Simulation summary

tetragonal IrNiSi$_2$ [P4mm]
functional: PBEsol
lowest optical phonon at the zone centre (negative if imaginary): 142.1 cm⁻¹

trigonal Cu$_2$InAlO$_4$ [P$\bar{3}$m1]
functional: SevenNet-0 (machine-learned potential)
lowest optical phonon at the zone centre (negative if imaginary): 41.44 cm⁻¹

orthorhombic Sr$_2$InSbS$_6$ [Pmm2]
functional: PBE
density of states within about 0.2 eV of the Fermi level: 0.032 states/eV per atom

trigonal SrAl$_2$Si$_2$ [P$\bar{3}$m1], (0001) plane strained biaxially by -1.5%
functional: PBE
strain normal to the (0001) plane: 0.821 %

tetragonal TiWO$_4$ [I$\bar{4}$m2], (001) plane strained biaxially by -0.75%
functional: PET-MAD-S 1.6 (machine-learned potential)
volume: 11.0 Å³/atom

NbLuS₆, 2D slab, +1.5% in-plane uniaxial strain perpendicular to the shortest lattice vector
functional: PBEsol
energy relative to the unstrained cell: 1.221 meV/atom
uniaxial stress, positive in tension: 1.327 N/m

CsCl-type RuSi [Pm$\bar{3}$m], shear strain of +3.6% between the [001] and [110] directions
functional: PET-OMat-S (machine-learned potential)
energy relative to the unstrained cell: 4.492 meV/atom
shear stress: 3.186 GPa

trigonal ScGaAl$_2$N$_4$ [P3m1]
functional: PBEsol
mean electron mass: 0.94 m_e

rhombohedral GaAl$_3$PAs$_3$ [R3m], (0001) plane strained biaxially by +2%
functional: PBE
mean electron mass: 0.08 m_e

trigonal In$_2$GaN$_3$ [P$\bar{3}$m1], (10$\bar{1}$0) plane strained biaxially by +2.25%
functional: GFN1-xTB (tight binding)
lowest optical phonon at the zone centre (negative if imaginary): 54.15 cm⁻¹

tetragonal HfSnO$_4$ [I4$_1$/a], P = 8 GPa
functional: HSE06@PBE
calculated band gap: 5.12 eV

rutile-type RuO$_2$
functional: PBEsol
density of states within about 0.2 eV of the Fermi level: 0.568 states/eV per atom

CsPbCl2Br [P4/mmm], -2% uniaxial strain along [100]
functional: PBEsol
remark: without LO-TO splitting
top optical phonon: 159 cm-1

CuPt-ordered GaAlAs$_2$, uniaxial [0001] strain of -2.25%, laterally clamped
functional: SevenNet-l3i5 (machine-learned potential)
energy relative to the unstrained cell: 4.289 meV/atom
uniaxial stress, positive in tension: -2.604 GPa

cubic AlIn$_3$P$_4$ [P$\bar{4}$3m]
functional: LDA
calculated smallest direct gap: 0.863 eV
measured: AlIn3P4 (alloy, P63mc): band gap 2.05 eV (nanostructure, 300 K, cathodoluminescence)

cubic Si$_7$C [P$\bar{4}$3m], (001) plane strained biaxially by -1.5%
functional: MS2
density of states within about 0.2 eV of the Fermi level: 0.019 states/eV per atom
energy relative to the unstrained cell: 6.047 meV/atom
mean in-plane stress, positive in tension: -3.607 GPa

Cu2ZnSiO4 [P-3m1]
functional: SevenNet-l3i5 (machine-learned potential)
bulk modulus: 151 GPa

nickeline (NiAs) [P63/mmc], -1% biaxial strain in the (10-10) plane
functional: r²SCAN
density of states within about 0.2 eV of the Fermi level: 0.491 states/eV per atom
mean Fermi velocity: 5.966 10⁵ m/s
energy relative to the unstrained cell: 1.766 meV/atom
mean in-plane stress, positive in tension: -2.000 GPa

monoclinic Mg$_2$SiGeO$_6$ [Cm]
functional: PBEsol
calculated smallest direct gap: 3.394 eV

tetragonal HfSi$_5$N$_8$ [I$\bar{4}$]
functional: PET-OMat-S+D3(BJ) (machine-learned potential)
volume: 10.5 Å³/atom

trigonal SrCu$_2$Sb$_2$ [P$\bar{3}$m1]
functional: r²SCAN
volume: 24.7 Å³/atom

SnGeHf$_2$O$_6$, two-dimensional (2D) nanosheet, biaxial strain ε$_∥$ = +1.5%
functional: SevenNet-0 (machine-learned potential)
energy relative to the unstrained cell: 3.950 meV/atom
mean in-plane stress, positive in tension: 1.662 N/m

trigonal GaAlSb$_2$ [P3m1], P = 20 GPa
functional: HSE06@PBE
calculated band gap: 0.96 eV

tetragonal C$_3$Si [P$\bar{4}$m2]
functional: r²SCAN
bulk modulus: 288 GPa

tetragonal Ge$_3$Si [P$\bar{4}$m2]
functional: r²SCAN
bulk modulus: 78 GPa

orthorhombic Ta$_2$TiNbO$_8$ [Imm2]
functional: PET-OMat-S (machine-learned potential)
remark: without LO-TO splitting
top optical phonon: 700 cm-1

cubic NbNiSi [F$\bar{4}$3m]
functional: revTPSS
volume: 14.8 Å³/atom

CsSnBrI$_2$ perovskite [P4/mmm], (001) biaxial strain, ε$_∥$ = +1.5%, ε$_⊥$ = 0
functional: rev-vdW-DF2
remark: doubtful
energy relative to the unstrained cell: 2.872 meV/atom

rhombohedral Ti$_3$Mo$_3$Co$_7$ [R3m], (11$\bar{2}$0) plane strained biaxially by +1.5%
functional: r²SCAN
volume: 12.7 Å³/atom

orthorhombic TaNb$_3$O$_8$ [Cmmm], -0.5% [001] uniaxial strain
functional: PBEsol
volume: 11.6 Å³/atom

NbS2 [P-3m1], on the lattice of PtS2
functional: vdW-DF-cx
elastic constant C13: 100.8 GPa
elastic constant C33: 188.4 GPa
elastic constant C44: 85.60 GPa

YSc3Ga3N7 [R3m]
functional: LDA
calculated band gap: 0.58 eV